1. triclinic Be2SiGeP3Sb (space group P1): SCAN+rVV10 average volume per atom 18.6 A^3/atom
2. orthorhombic Ga2Al2As3Sb (space group Cmm2), ε_[010] = +2%, uniaxial: MN15 average volume per atom 24.2 A^3/atom
3. rhombohedral Hf2WAl3 (space group R-3m), ε_[0001] = +3%, uniaxial: HSE06 average volume per atom 17.8 A^3/atom
4. tetragonal BaLa2ZnTe5 (space group I4/mcm): r2SCAN average volume per atom 33.6 A^3/atom
5. monoclinic KRbLaYTe4 (space group P2/m), +1.6% (001) biaxial strain: r2SCAN+SOC average volume per atom 39.4 A^3/atom
6. rhombohedral InGa3AlN5 (space group R3m): PBEsol average volume per atom 12.0 A^3/atom
7. orthorhombic Ga3AlAs2Bi2 (space group Cmm2): r2SCAN+rVV10 average volume per atom 26.8 A^3/atom
8. monoclinic MgZn3Si4O12 (space group C2): SevenNet-0 (machine-learned potential) average volume per atom 14.4 A^3/atom
9. PtTi2S3Se3 (space group P3m1): r2SCAN+rVV10 average volume per atom 20.8 A^3/atom
10. trigonal MgZn2S3 (space group P-3m1): MACE-MPA-0 (machine-learned potential) average volume per atom 16.9 A^3/atom
11. tetragonal KIn3As2Te2 (space group P-4m2): PET-OMat-S (machine-learned potential) average volume per atom 36.8 A^3/atom
12. Zn2Cd2SeTe3 (space group Amm2): r2SCAN average volume per atom 30.2 A^3/atom
13. AlB2-type YB2 (space group P6/mmm): TM average volume per atom 11.9 A^3/atom; vs expt.: volume 12.12 Å³/atom (diffraction)
14. tetragonal Li2GeN2 (space group I4/mmm): LDA average volume per atom 13.6 A^3/atom
15. tetragonal Sr2Fe2OSe2F2 (space group I4/mmm), under an applied pressure of 12 GPa: MACE-MPA-0 (machine-learned potential) average volume per atom 16.1 A^3/atom
16. SrPtCuZn (space group R3m): HSEsol average volume per atom 21.2 A^3/atom